trigonal GaAl$_{3}$As$_{2}$Sb$_{2}$ in No. 156 by r2SCAN meta-GGA → volume 26.1 Å³ per atom
Sc2In2S in R-3m by r2SCAN meta-GGA → volume 22.6 Å³ per atom
cubic KNa$_{3}$Nb$_{4}$O$_{12}$ in No. 229 by DFT (PBEsol) → volume 12.4 Å³ per atom
orthorhombic Mg$_{4}$La$_{2}$PtAg in No. 38 by PET-OMAD-S (machine-learned potential) → volume 23.7 Å³ per atom
monoclinic HfTi$_{7}$Mo$_{6}$ in No. 6 by r2SCAN meta-GGA → volume 16.4 Å³ per atom
cubic ZrCo$_{2}$Al in No. 221 by HSE12s (remark: doubtful) → volume 15.6 Å³ per atom
Mg2NiS2O2 in Cmmm by DFT (PBEsol) → volume 12.8 Å³ per atom
orthorhombic Mg$_{2}$LaPd in No. 63 by DFT (PBEsol) → volume 23.0 Å³ per atom
tetragonal Sc$_{2}$VAsO$_{8}$ in No. 119 by revTPSS → volume 11.9 Å³ per atom
cubic manganese hexafluorotitanate in No. 225 by r2SCAN+rVV10 → volume 15.4 Å³ per atom
monoclinic Sc$_{4}$AsTe$_{3}$Se in No. 8 by HSE06 hybrid DFT → volume 25.5 Å³ per atom
monoclinic GaAl$_{2}$Te$_{3}$ in No. 12 by r2SCAN+D3(BJ) → volume 31.2 Å³ per atom
rhombohedral TiCuNi$_{4}$ in No. 160 by EAM (force field) → volume 12.4 Å³ per atom
monoclinic Ag$_{3}$Cu$_{4}$ in No. 8 by r2SCAN meta-GGA → volume 14.0 Å³ per atom
antifluorite Li2S in Fm-3m by PET-OMat-S (machine-learned potential) → volume 15.4 Å³ per atom [expt.: volume 15.62 Å³/atom (diffraction)]
tetragonal LaCuGa$_{6}$ in No. 123 by DFT (PBEsol) → volume 18.2 Å³ per atom